First-principles data

Ni5O6 [C2/m]
functional: r2SCAN
V/N: 9.5 Å³ per atom

Mg$_{2}$CdZn$_{2}$Te$_{5}$ [I-4m2]
functional: r²SCAN+rVV10
V/N: 31.5 Å³ per atom

orthorhombic ZnSiN2 [Pna21]
functional: r2SCAN
V/N: 10.3 Å³ per atom

PdAu$_{3}$In [Cmcm]
functional: r2SCAN
V/N: 17.5 Å³ per atom

YAlTeO$_{6}$ [P-31c]
functional: r²SCAN+rVV10
V/N: 11.8 Å³ per atom

Pb2V3O9 [Cc]
functional: r²SCAN+U
V/N: 13.7 Å³ per atom
lab value: Pb2V3O9 (P1): volume = 13.55 Å³/atom (293 K, diffraction)

CsCl-type MnRh
functional: r2SCAN
V/N: 14.0 Å³ per atom
lab value: volume = 14.10 Å³/atom (diffraction)

CuCdGaS$_{3}$ [Cm]
functional: r2SCAN
V/N: 20.7 Å³ per atom

Sr2TeCl2 [P-3m1]
functional: r2SCAN
V/N: 32.2 Å³ per atom

SrAg$_{3}$Si [P4/nmm]
functional: r2SCAN
V/N: 21.7 Å³ per atom

LiHP2O6 [C2/c]
functional: r2SCAN
V/N: 11.8 Å³ per atom

Pb$_{2}$GeTeSe$_{2}$ [P3m1]
functional: r²SCAN+rVV10
V/N: 28.5 Å³ per atom

Ca$_{3}$Ag$_{4}$Al$_{5}$Si$_{2}$ [Immm]
functional: r2SCAN
V/N: 19.6 Å³ per atom

SrZnSnSe$_{4}$ [Ama2]
functional: r²SCAN+rVV10
V/N: 28.0 Å³ per atom

SeO3 [Ama2]
functional: r²SCAN+rVV10
V/N: 14.2 Å³ per atom
lab value: SeO3 (P-421c): volume = 15.32 Å³/atom (diffraction)

YNi$_{4}$Cu$_{8}$ [I4/mmm]
functional: r2SCAN
V/N: 12.4 Å³ per atom

Ba$_{10}$Gd$_{2}$Y$_{3}$Cu$_{15}$O$_{35}$ [P2/m]
functional: r2SCAN
V/N: 13.3 Å³ per atom

Li$_{2}$CdO$_{2}$ [P-3m1]
functional: r2SCAN
V/N: 10.1 Å³ per atom

CaCoIn5 [P4/mmm]
functional: PBEsol
V/N: 21.9 Å³ per atom

TiP2 [Pnma]
functional: r2SCAN
V/N: 14.2 Å³ per atom

ScIr2Sn2 [Pmmn]
functional: r2SCAN
V/N: 19.3 Å³ per atom

Ba(BrO$_{3}$)$_{2}$ [C2/c]
functional: r²SCAN+rVV10
V/N: 17.2 Å³ per atom
lab value: volume = 17.99 Å³/atom (diffraction)

TlSe-type InGaSe$_{2}$ [I4/mcm]
functional: r²SCAN+rVV10
V/N: 25.4 Å³ per atom

ScInSe$_{2}$ [R-3m]
functional: r²SCAN+rVV10
V/N: 25.0 Å³ per atom

Ga$_{2}$O$_{3}$ [Cc]
functional: HSE06
V/N: 14.1 Å³ per atom
lab value: Ga2O3 (C2/m): volume = 10.44 Å³/atom (273 K, diffraction)

Sr$_{2}$CuF$_{6}$ [Cmce]
functional: r²SCAN+U
V/N: 14.9 Å³ per atom
lab value: volume = 14.88 Å³/atom (diffraction)

Cu2ZnIn2S5 [Cm]
functional: r2SCAN
V/N: 20.9 Å³ per atom

CoC$_{4}$H$_{2}$O$_{4}$·3H$_{2}$O [P-1]
functional: r²SCAN+rVV10
V/N: 9.0 Å³ per atom
lab value: volume = 9.49 Å³/atom (167 K, diffraction)

LiFeSiO$_{4}$ [Pc]
functional: r²SCAN+U
V/N: 11.9 Å³ per atom

MnGa [I41/amd]
functional: PBEsol
V/N: 13.3 Å³ per atom

CaCo2GeN [Cmcm]
functional: r2SCAN
V/N: 13.5 Å³ per atom

P$_{2}$Se$_{5}$ [Fdd2]
functional: r²SCAN+rVV10
V/N: 29.2 Å³ per atom
lab value: P2Se5 (P21/c): volume = 26.97 Å³/atom (295 K, diffraction)